Simulation summary

tin hafnium oxide (SnHfO3) (space group R3m) / LDA / bulk modulus B0: 144 GPa
Zn2AlPN4 (space group I-4) / GGA-PBEsol (remark: without LO-TO splitting) / top zone-centre optical mode: 883 cm-1
B5N4As (space group I-4) / GFN1-xTB (tight binding) / directionally averaged hole effective mass (harmonic mean): 0.807 m_e / G_Hill: 247.8 GPa / isotropic Young's modulus in the Voigt–Reuss–Hill (VRH) scheme: 581.4 GPa / elastic stiffness constant C11: 603.4 GPa / elastic stiffness constant C12: 114.5 GPa
Y2LuRu2In (space group I4/mmm) / PET-MAD-S 1.6 (machine-learned potential) / G_Hill: 46.06 GPa / isotropic Young's modulus in the Voigt–Reuss–Hill (VRH) scheme: 117.9 GPa / highest zone-center phonon frequency of the computed cell: 209.2 cm-1 / ΔE_mix vs. P4/mmm Y3Ru2In and P4/mmm Lu3Ru2In: 9.023 meV/atom / VRH Poisson's ratio: 0.280 / longitudinal sound velocity vl (polycrystalline): 4.154 km s⁻¹
MnIr2Ga intermetallic (space group P4/mmm) / r²SCAN+rVV10 (remark: doubtful: it includes the strain energy of another functional's geometry) / formation energy: -0.49 eV/atom
RhPt3 intermetallic (space group Pmmm) / r²SCAN+rVV10 / electronic density of states near the Fermi level (within about 0.2 eV): 1.770 states/eV per atom / average Fermi velocity: 3.263 10⁵ m/s
tetragonal scheelite BiVO4 / HSE (remark: without LO-TO splitting) / top zone-centre optical mode: 857 cm-1; vs observed: BiVO4 (C2/c): highest zone-centre phonon = 831 cm⁻¹ (295 K, Raman scattering)
SiGeS2Se2 (space group P1) / r²SCAN+D3(BJ)-ATM (remark: doubtful: it includes the strain energy of another functional's geometry) / ΔE_mix vs. Cc GeSSe and Cc SiSSe: -4.374 meV/atom
YAl2 (space group P63/mmc) / BEEF-vdW (remark: doubtful: the average over energy may be far from the value at the Fermi level itself, and can even change the other way) / electronic density of states near the Fermi level (within about 0.4 eV): 0.572 states/eV per atom
LiBa2SbO (space group P4/mmm) / GGA-PBEsol / bulk modulus B0: 45 GPa
scandium aluminum gallium nitride (Sc2AlGaN4) (space group R3m) / r²SCAN / mass per unit volume: 4.986 g/cc / avg. NN distance rNN: 2.144 Å / lattice parameter a: 3.064 Å / lattice parameter c: 29.81 Å / mean Al-site bond distance (CN = 6): 2.099 Å
sodium silver fluoride (NaAgF6) (space group R-3) / rev-vdW-DF2 / calculated electronic band gap: 1.62 eV